First-principles data

According to PBEsol, Fe2PtNi5 (space group P4/mmm) (+0.5% uniaxial strain along [001]) has a theoretical E_gap of 0.00 eV. At the PBEsol level, Sc3InN4 (space group R-3m) (on the lattice of Sc3GaN4) shows a theoretical E_gap of 0.27 eV. At the PBE0 level, TiSi3O8 (space group C2/m) shows a theoretical E_gap of 4.26 eV. At the LDA level, rhombohedral ordered Ga0.5Al1.5O3 (space group No. 146) shows a theoretical E_gap of 4.80 eV. In experiments on Ga0.5Al1.5O3 (alloy, R-3c), the band gap is 7.88 eV (film, XPS energy-loss onset). At the r²SCAN level, Ga2AlSb3 (space group I-4m2) shows a theoretical E_gap of 0.82 eV. At the HSE06 level, tetragonal SrAl2HfO6 (space group No. 123) shows a theoretical E_gap of 3.52 eV. At the r²SCAN level, tetragonal Cr5B3 (space group No. 140) shows a theoretical E_gap of 0.00 eV. Experimentally, it has a band gap of 0 eV (metallic, no gap). At the SCAN level, Nb2Se3 (space group P21/m) shows a theoretical E_gap of 0.00 eV. In experiments on Nb2Se3 (P21/m), the band gap is 0 eV (a metal, no gap). According to PBEsol, hexagonal rubidium graphite (space group No. 191) (-1% biaxial strain in the (0001) plane) has a theoretical E_gap of 0.00 eV. Experimentally, unstrained RbC8 (phase not stated) has a band gap of 0 eV (a metal, no gap). According to HSE06, rhombohedral ordered GeS0.5Se0.5 (space group No. 166) (at 6 GPa) (remark: doubtful: the step to a band edge, which was taken from another method's bands, may not hold here) has a theoretical E_gap of 0.00 eV. As measured, GeS0.5Se0.5 (alloy, Pnma) at ambient pressure has a band gap of 1.38 eV (polarised absorption and photoreflectance). According to PBE+D3, a sheet of BiSbN2F2 (on the lattice of BiAsN2F2) has a theoretical E_gap of 1.34 eV. According to LDA, rhombohedral Cd3Mg4S4Se3 (space group No. 160) (+1.2% biaxial strain in the (11-20) plane) has a theoretical E_gap of 1.13 eV. According to HSE06@PBE, rhombohedral Zr3Si3N8 (space group No. 146) (-4.5% biaxial strain in the (0001) plane, other dimensions held) has a theoretical E_gap of 4.14 eV. At the r²SCAN level, a sheet of BN (-1% biaxial strain in its plane) shows a theoretical E_gap of 5.21 eV. According to r²SCAN+rVV10, rhombohedral PbTi4C3Ge2 (space group No. 160) (at 6 GPa) has a theoretical E_gap of 0.00 eV. At the WC level, tetragonal PdNiPb (space group No. 129) shows a theoretical E_gap of 0.00 eV.